DFT results

ErFe4P2 (space group P42/mnm) | r²SCAN | atomic volume: 14 Å³/atom
LiMnGeF7 (space group P3) | r2SCAN+rVV10 | ρ_calc: 4.00 g/cc
BiUTe (space group I4/mmm, tetragonal) | r2SCAN+rVV10 | ρ_calc: 10.39 g/cc | cohesive energy per atom: 4.48 eV atom⁻¹ | total DOS at the Fermi energy: 0.416 per eV per atom
K₂BaCoO₄ (space group I4̄2m, tetragonal) | r2SCAN+U | net magnetic moment μ: 0.6 μB per atom
α-AgVO3 (space group C2/c) | r²SCAN | atomic volume: 14 Å³/atom [experiment: volume 14.08 Å³/atom (diffraction)]
CsNiInF6 (space group F-43m) | r2SCAN+U | ρ_calc: 4.85 g/cc
2H-tungsten telluride (space group P6₃/mmc, hexagonal) | r2SCAN+rVV10 | ρ_calc: 9.46 g/cc | energy relative to competing phases: 30 meV per atom | cohesive energy per atom: 4.55 eV atom⁻¹ [experiment: WTe2 (Pmn21): density 9.43 g/cm³]
KTaS₃ (space group Pnma, orthorhombic) | HSE06 | calculated minimum direct band gap: 1.64 eV
Pb2InBr4Cl (space group I4/mcm) | r2SCAN+rVV10 | atomic volume: 30 Å³/atom
La₂Hf₄O₁₁ (space group Cm, monoclinic), gap: HSE06, wavelength: 589, thickness: 500 | r²SCAN | calculated Kane parameter Ep for the transition across the lowest direct bandgap: 0.00 eV
CuInI₂ (space group I4/mcm, tetragonal) | r2SCAN+rVV10 | net magnetic moment μ: 0.0 μB per atom
K₃Mo₅O₁₅ (space group P4/mbm, tetragonal) | r2SCAN+U | E_form: -2.1 eV atom⁻¹
BaEr₂NiO₅ (space group Immm, orthorhombic) | PBE (remark: 4f levels left out) | calculated energy gap: 0.9 eV
RbBeP (space group C2/m, monoclinic) | PBEsol, harmonic | minimum PBEsol ω_opt at Γ (< 0 if imaginary): 47 cm⁻¹ | PBEsol maximum zone-center phonon frequency without the nonanalytic term: 704 cm⁻¹ | min ωph(q) over cell-doubling q (PBEsol, < 0 if imaginary): 24 cm⁻¹ | most negative imaginary-mode wavenumber calculated with the PBEsol functional (0 if none): 0 cm⁻¹ | maximum lattice vibrational frequency at the PBEsol level: 723 cm⁻¹ | centroid of the PBEsol phonon density of states: 260 cm⁻¹
Li₂NiW₂O₈ (space group P1̄, triclinic) | r2SCAN+U | net magnetic moment μ: 0.0 μB per atom
Yb₄Mg₃Ga (space group Im3̄m, cubic) | r²SCAN | net magnetic moment μ: 0.1 μB per atom